Within SevenNet-l3i5 (machine-learned potential), zirconium platinum selenide (Zr6PtSe2) (P-62m) is found to have a lowest optical phonon at the zone centre (negative if imaginary) of 65.07 cm⁻¹. Mn3Co4Pd intermetallic (P-4m2) was studied in PET-OMat-S (machine-learned potential), where its lowest optical phonon at the zone centre (negative if imaginary) equals 114.4 cm⁻¹. Within DFT-PBEsol, Na2CrO4 (R-3) (+1% biaxial strain in the (0001) plane) is found to have a lowest optical phonon at the zone centre (negative if imaginary) of 11.31 cm⁻¹, a mean electronic relative permittivity of 2.620, a long-wavelength refractive index (mean over directions) of 1.619 and a birefringence (extraordinary less ordinary index) of 0.001. As measured, unstrained Na2CrO4 (Cmcm) has a refractive index of 1.765 (powder, at 589 nm, least principal value, grain immersion in white light). AgAlSiO4 (I-4) was studied in SevenNet-0+D3(BJ) (machine-learned potential), where its lowest optical phonon at the zone centre (negative if imaginary) equals 64.65 cm⁻¹. IrPtCuAl3 intermetallic (Cmmm) was studied in PET-OMat-S (machine-learned potential), where its lowest optical phonon at the zone centre (negative if imaginary) equals 46.13 cm⁻¹. ordered Sn0.8Ge0.2Te (R-3m) was studied in PET-OMat-S (machine-learned potential), where its lowest optical phonon at the zone centre (negative if imaginary) equals -52.92 cm⁻¹. Within hybrid DFT (HSE06), Pt2NbGe2 (I4/mmm) is found to have a lowest optical phonon at the zone centre (negative if imaginary) of -60.82 cm⁻¹. Within r2SCAN+D3(BJ), H3Se2 (P1) is found to have a lowest optical phonon at the zone centre (negative if imaginary) of 48.98 cm⁻¹. Cd1 K2 S4 Si1 (I-42m) was studied in DFT-PBEsol, where its lowest optical phonon at the zone centre (negative if imaginary) equals 46.91 cm⁻¹, its mean electronic relative permittivity equals 4.171, its long-wavelength refractive index (mean over directions) equals 2.042 and its birefringence (extraordinary less ordinary index) equals -0.221. Au3Cu3Sn2 (Pmmm) was studied in PET-OMat-S (machine-learned potential), where its lowest optical phonon at the zone centre (negative if imaginary) equals 35.59 cm⁻¹. BaNiPb3 intermetallic (I4mm) was studied in hybrid DFT (HSE06), where its lowest optical phonon at the zone centre (negative if imaginary) equals 54.43 cm⁻¹. Within optB88-vdW, Br1 Cs1 Ge1 I2 (Pmmm) is found to have a lowest optical phonon at the zone centre (negative if imaginary) of -102.2 cm⁻¹. Ca2 Ge1 S3 (C2/c) was studied in DFT (LDA), where its lowest optical phonon at the zone centre (negative if imaginary) equals 16.16 cm⁻¹, its mean electronic relative permittivity equals 8.164 and its long-wavelength refractive index (mean over directions) equals 2.857. TiTa2Mo intermetallic (P4/mmm) was studied in EAM (force field), where its lowest optical phonon at the zone centre (negative if imaginary) equals 103.2 cm⁻¹. Within DFT-PBEsol, C1 Hf2 N4 (P-3m1) is found to have a lowest optical phonon at the zone centre (negative if imaginary) of 115.2 cm⁻¹, a mean electronic relative permittivity of 6.537, a long-wavelength refractive index (mean over directions) of 2.557 and a birefringence (extraordinary less ordinary index) of 0.385. O1 P1 Se1 (I4/mmm) was studied in DFT-PBEsol, where its lowest optical phonon at the zone centre (negative if imaginary) equals -392.9 cm⁻¹. barium zinc bismuth hydride (BaZnBiH) (P3m1) was studied in DFT-PBEsol, where its lowest optical phonon at the zone centre (negative if imaginary) equals 87.16 cm⁻¹. Within PET-OMat-S (machine-learned potential), rubidium thallium zinc antimonide (RbTlZn2Sb2) (P-3m1) is found to have a lowest optical phonon at the zone centre (negative if imaginary) of 34.01 cm⁻¹. titanium tin nitride (Ti4SnN2) (Cmcm) was studied in PET-OMAD-S (machine-learned potential), where its lowest optical phonon at the zone centre (negative if imaginary) equals 91.38 cm⁻¹. titanium nickel boride (Ti2Ni6B) (Fm-3m) was studied in PET-OMat-S (machine-learned potential), where its lowest optical phonon at the zone centre (negative if imaginary) equals 101.5 cm⁻¹. VCu3 intermetallic (Fm-3m) was studied in hybrid DFT (HSE06), where its lowest optical phonon at the zone centre (negative if imaginary) equals 176.6 cm⁻¹. ZrSnPtSe6 (P3m1) was studied in rVV10, where its lowest optical phonon at the zone centre (negative if imaginary) equals 22.04 cm⁻¹. Within PET-OMat-S (machine-learned potential), Zr4RhCo intermetallic (I422) is found to have a lowest optical phonon at the zone centre (negative if imaginary) of 86.90 cm⁻¹. Within PET-OMat-S (machine-learned potential), C3 Si1 Ta1 Ti5 (P3m1) is found to have a lowest optical phonon at the zone centre (negative if imaginary) of -66.59 cm⁻¹. Within DFT-PBEsol, C8H28F10N4O2Ti2 (P21/c) (external pressure of 2.5 GPa) (remark: not the ground state) is found to have a lowest optical phonon at the zone centre (negative if imaginary) of 44.54 cm⁻¹. Nb1 S3 Se1 W1 (P3m1) was studied in rVV10, where its lowest optical phonon at the zone centre (negative if imaginary) equals 14.22 cm⁻¹. Within MACE-MPA-0 (machine-learned potential), Fe6PtPdAg2 intermetallic (P4mm) is found to have a lowest optical phonon at the zone centre (negative if imaginary) of 44.25 cm⁻¹. Within GFN1-xTB (tight binding), Hg1 Pb3 Se2 Te2 (Cmmm) is found to have a lowest optical phonon at the zone centre (negative if imaginary) of -35.82 cm⁻¹. Mn7Ni intermetallic (I4/mmm) was studied in MACE-MPA-0 (machine-learned potential) (remark: not the ground state), where its lowest optical phonon at the zone centre (negative if imaginary) equals 92.14 cm⁻¹. BaTiPb2O6 (P4mm) was studied in MACE-MPA-0 (machine-learned potential), where its lowest optical phonon at the zone centre (negative if imaginary) equals -73.87 cm⁻¹. Ba2 Cu2 O2 S2 Zn1 (I4/mmm) was studied in MACE-MPA-0 (machine-learned potential), where its lowest optical phonon at the zone centre (negative if imaginary) equals 11.27 cm⁻¹. PdFeCo6 intermetallic (Cmmm) was studied in PET-OMat-S (machine-learned potential), where its lowest optical phonon at the zone centre (negative if imaginary) equals 87.86 cm⁻¹.